PET-MAD (a learned potential that was trained on r2SCAN), at its own relaxed structure and not DFT's run on alpha-magnesium hydride (P4_2/mnm) finished: E_form = -0.27 eV/atom; vs experiment: formation enthalpy = -76.1 kJ/mol (accepted experimental value)
r2SCAN+rVV10 run on tetragonal lanthanum dicarbide (I4/mmm) finished: E_form = -0.33 eV/atom; vs experiment: formation enthalpy = -17 kcal/mol (298 K)
SCAN run on Na3Sn2ClF6 (R-3c) finished: E_form = -2.58 eV/atom
r²SCAN run on Heusler Mn2VAl finished: E_form = -0.36 eV/atom
vdW-DF3-opt2 run on LuIr2 (Fd-3m) finished: E_form = -0.79 eV/atom
r2SCANh run on melilite-type dicalcium magnesium disilicate finished: E_form = -3.24 eV/atom; vs experiment: formation enthalpy = -3864.8 kJ/mol (akermanite, 298.15 K)
optB88-vdW run on Zn2MoO4(TeO3) (P21) finished: E_form = -1.72 eV/atom
HSE run on strontium thiogallate (Fddd) finished: E_form = -1.32 eV/atom
r²SCAN run on α-molybdenum trioxide (Pnma) finished: E_form = -2.05 eV/atom; vs experiment: formation enthalpy = -745.2 kJ/mol, or -1.931 eV/atom (molybdite, 298 K)
PBE0 run on RbInS2 (C2/c) finished: E_form = -1.10 eV/atom
SCAN run on Na2SiO3 (Cmc21) finished: E_form = -2.58 eV/atom; vs experiment: formation enthalpy = -1561.5 kJ/mol (orthorhombic, 298 K)
rVV10 run on ThS (Fm-3m) finished: E_form = -1.86 eV/atom; vs experiment: formation enthalpy = -418.7 kJ/mol (face-centred cubic)
HSE run on rhodium silicide (P2_1/c) finished: E_form = -1.03 eV/atom; vs experiment: RhSi (P213): formation enthalpy = -122.17 kJ/mol, or -0.63312 eV/atom
revTPSS run on rock-salt neodymium nitride finished: E_form = -1.43 eV/atom; vs experiment: formation enthalpy = -73 kcal/mol (NaCl type)
vdW-DF3-opt2 run on nickel orthotellurate (R3) finished: E_form = -0.94 eV/atom; vs experiment: formation enthalpy = -1265 kJ/mol, or -1.311 eV/atom (powder, 298 K, transpiration vapour pressure)
r²SCAN run on monoclinic lithium zirconate finished: E_form = -2.96 eV/atom; vs experiment: formation enthalpy = -1760.2 kJ/mol, or -3.0405 eV/atom (298.15 K)
HSE run on skutterudite cobalt triantimonide finished: E_form = -0.12 eV/atom; vs experiment: formation enthalpy = -67 kJ/mol (skutterudite)
BEEF-vdW, with its ensemble's spread run on linnaeite (tricobalt tetrasulfide) finished: E_form = -0.39 eV/atom; vs experiment: formation enthalpy = -359 kJ/mol (cubic, 298 K)
B3LYP run on Pb3BiV3O12 (Cc) finished: E_form = -2.15 eV/atom
PBE0 run on iridium(III) sulfide (Pbcn) finished: E_form = -0.60 eV/atom; vs experiment: formation enthalpy = -56 kcal/mol, or -0.486 eV/atom (298 K)
revPBE+D3 run on Pb7O4(BO3)Br3 (C2/c) finished: E_form = -1.28 eV/atom
r2SCAN, corrected for spin-orbit coupling run on δ-cesium lead iodide (Pnma) finished: E_form = -1.15 eV/atom; vs experiment: formation enthalpy = -538.9 kJ/mol (solution calorimetry in DMSO)
rev-vdW-DF2 run on o-LuFeO3 finished: E_form = -2.56 eV/atom
rev-vdW-DF2 run on Rb2CuVS4 (Fddd) finished: E_form = -1.10 eV/atom